First-principles data

We ran vdW-DF-C09 on BrF$_3$ (No. 36) (+1% (001) biaxial strain, out-of-plane dimension fixed) (remark: doubtful: it relaxed to a cell whose proportions differ from the given one's by over 8%) and found that its effective mass of electrons is 1.48 m_e.

When ordered Si$_{0.5}$Ge$_{0.5}$ (No. 1) is calculated with GFN1-xTB (tight binding) (remark: without LO-TO splitting), the highest-frequency Γ mode without LO–TO splitting is 369 cm-1. In experiments on Si0.5Ge0.5 (diamond-type random alloy, Fd-3m), the highest zone-centre phonon is 490 cm⁻¹ (film, 300 K, Raman scattering).

We ran DFT-PBEsol on FeCo (No. 221) (+2% [111] uniaxial strain) (remark: without LO-TO splitting) and found that its highest-frequency Γ mode without LO–TO splitting is 251 cm-1.

When ordered In$_{0.5}$Ga$_{0.5}$P$_{0.75}$Sb$_{0.25}$ (No. 38) (+3% biaxial strain parallel to (010)) is calculated with DFT-PBEsol, the volume per atom is 25.8 Å³/atom.

When LaAlO3 (Imma) (+3.6% biaxial strain in the (001) plane) is calculated with HSE06@PBE, the calculated band gap E$_g$ is 5.43 eV. When unstrained LaAlO3 (R-3c) is measured, the band gap is 5.6 eV (single crystal, optical measurement).

When LiCa2Mg (Fm-3m) (-0.5% biaxial strain in the (001) plane) is calculated with DFT-PBE, the calculated density is 1.476 g/cc, the nearest-neighbor distance averaged over all atoms is 3.440 Å, the shortest center-to-vertex distance in the Li coordination polyhedron is 3.440 Å, the d$_{max}$ from Li to its first coordination shell is 3.440 Å and the (001) out-of-plane strain is 0.696 %.

When wurtzite MgTe (P63mc) is calculated with PET-OMat-S (machine-learned potential), the elastic stiffness coefficient c$_{44}$ is 10.34 GPa, the Poisson's ratio from the Hill-averaged bulk and shear moduli is 0.341, the longitudinal acoustic velocity (polycrystalline average) is 3.663 km s⁻¹, the aggregate shear-wave velocity V$_S$ is 1.800 km s⁻¹ and the θ$_D$ from the mean sound velocity is 184.8 K.

We ran r²SCAN+D3(BJ)-ATM on ordered Zr$_{0.8}$Ti$_{0.2}$O$_2$ (No. 71) and found that its calculated band gap E$_g$ is 2.26 eV. Experimentally, Zr0.8Ti0.2O2 (alloy, tetragonal, P42/nmc) has a band gap of 3.68 eV (film, photocurrent spectroscopy).

When Sc3Ge2Cl (P-3m1) is calculated with DFT-PBEsol, the calculated density is 4.320 g/cc, the nearest-neighbor distance averaged over all atoms is 2.674 Å, the a is 3.844 Å, the c is 9.480 Å and the ⟨d⟩ from the Ge site to its 6 NNs is 2.674 Å.

When ordered AlP$_{0.5}$As$_{0.5}$ (No. 160) is calculated with HSE06@PBE, the calculated direct gap E$_g$,dir is 2.887 eV.

We ran DFT (LDA) on MoSeTe (P-6m2) and found that its directional harmonic mean hole mass ⟨1/m$_h$*⟩⁻¹ is 0.733 m_e, its Hill-averaged shear modulus G$_H$ is 39.87 GPa, its aggregate Young's modulus Y (VRH) is 95.03 GPa, its elastic stiffness coefficient c$_{11}$ is 170.6 GPa and its elastic stiffness coefficient c$_{12}$ is 39.25 GPa.

When CdMnTe2 (Cm) (+0.75% uniaxial strain along [010]) is calculated with PW91, the magnetic moment per atom is 0.00 μB per atom.

When PtAg2NiSi4 (Pm) is calculated with MACE-MPA-0 (machine-learned potential), the E$_f$ is -0.14 eV atom⁻¹.

We ran PET-MAD-S 1.6+D3(BJ) (machine-learned potential) on TiNF (No. 216) (lattice parameters set to HfNF values) (remark: without LO-TO splitting) and found that its highest-frequency Γ mode without LO–TO splitting is 447 cm-1.

When ordered Ta$_{0.5}$Nb$_{0.5}$N (No. 187) is calculated with DFT-PBEsol, the θ$_D$ from the mean sound velocity is 642.8 K.

We ran PBE+U on MnZn$_2$O$_4$ (No. 91) and found that its max. atomic spin moment m$_s$ is 3.180 μB.